Calculated properties

1. Sr2Li2CoO2S2 (I4/mmm, no. 139), +1.5% uniaxial deformation along [001]: r²SCAN volume 16 Å³ per atom
2. CaTeO4 (P2/c, no. 13): HSE06 volume 13 Å³ per atom; vs experiment: CaTeO4 (Pna21): volume 16.87 Å³/atom (293 K, diffraction)